Measurements on GaS (P63/mmc) find a formation enthalpy of -210 kJ/mol (298 K). According to r²SCAN, gallium(II) sulfide [R-3m] (remark: doubtful: it includes the strain energy of another functional's geometry) has a heat of formation of -0.79 eV atom⁻¹.
At the r²SCAN level, InAlO$_{3}$ [R3m] (remark: doubtful: it includes the strain energy of another functional's geometry) shows a heat of formation of -2.53 eV atom⁻¹.